Task: estimate the PBEsol result for willemite-II silicon nitride (space group I-43d, No. 220) (-1.5% biaxial strain in the (001) plane).
Answer: volume 9.5 Å³ per atom
Measurements on unstrained Si3N4 (P63/m) find a volume of 10.42 Å³/atom (diffraction).

Task: estimate the LDA result for tetragonal In$_6$AlP$_7$ (space group I-4m2, No. 119) (+3% biaxial strain in the (001) plane).
Answer: volume 24.6 Å³ per atom

Task: estimate the HSEsol result for tetragonal ordered Sn$_{0.5}$Si$_{0.5}$O$_2$ (space group P-42$_1$m, No. 113).
Answer: calculated band gap 3.51 eV

Task: estimate the SevenNet-0 (machine-learned potential) result for trigonal W$_3$SnS$_4$Te$_4$ (space group P3m1, No. 156) (remark: doubtful: it includes the strain energy of another functional's geometry).
Answer: formation energy -0.33 eV per atom

Q: What does PBE give for a sheet of MgHgCl4?
A: The ionization potential is 7.64 eV.

Task: estimate the PBE0 result for orthorhombic Cd$_2$ZnTe$_3$ (space group Imm2, No. 44) (+1.5% uniaxial strain along [001]).
Answer: calculated band gap 2.32 eV

Task: estimate the PBE result for trigonal ordered Sn$_{0.375}$Si$_{0.125}$Ge$_{0.5}$ (space group P3m1, No. 156) (+1% biaxial strain in the (0001) plane).
Answer: calculated band gap 0.00 eV

Q: What does PBEsol give for hexagonal CaCdPb (space group P-62m, No. 189) (-1% uniaxial strain along [1-100])?
A: The mean transverse strain is 0.294 %.

Q: What does PBEsol give for hexagonal Y$_2$ScAlO$_6$ (space group P-6m2, No. 187) (at 6 GPa)?
A: The volume is 12.1 Å³ per atom.

Q: What does PBEsol give for cubic CuAg (space group Pm-3m, No. 221)?
A: The density of states within about 0.2 eV of the Fermi level is 0.285 states/eV per atom, the mean Fermi velocity is 12.57 10⁵ m/s, the elastic constant C11 is 140.0 GPa, the elastic constant C12 is 141.7 GPa and the elastic constant C44 is 83.81 GPa.

Task: estimate the PBE+D3(BJ) result for chlorargyrite (silver chloride) (+3% biaxial strain in the (110) plane).
Answer: calculated band gap 0.65 eV
In the lab, unstrained AgCl (Fm-3m) shows a band gap of 3.25 eV (indirect).

Q: What does LDA give for PtPdTe4 (space group P21/c) (-2.4% uniaxial strain along [001])?
A: The energy relative to the unstrained cell is 3.762 meV/atom and the uniaxial stress, positive in tension is -2.140 GPa.

Task: estimate the PBE+D3(BJ) result for W3SnSe5Te3 (space group Pm).
Answer: density of states within about 0.4 eV of the Fermi level 0.286 states/eV per atom

Task: estimate the r2SCAN result for monoclinic Ta$_2$W$_3$Ge$_5$Si$_5$ (space group Cm, No. 8) (-1.2% uniaxial strain along [010]).
Answer: calculated band gap 0.00 eV

Q: What does LDA+U give for tetragonal magnesium ferrite (MgFe$_2$O$_4$) (space group I4$_1$/amd, No. 141) (+2.4% biaxial strain in the (100) plane)?
A: The largest spin moment on one atom is 4.112 μB.
As measured, MgFe2O4 (spinel, Fd-3m) has an ordered moment of 3.89 μB (for Fe, Fe3+ on tetrahedral A site, 14 mol% Mg on A sites, neutron diffraction).

Q: What does MACE-MPA-0+D3(BJ) (machine-learned potential) give for monoclinic Sn$_2$LaTaO$_6$ (space group C2/m, No. 12)?
A: The formation energy is -2.52 eV per atom.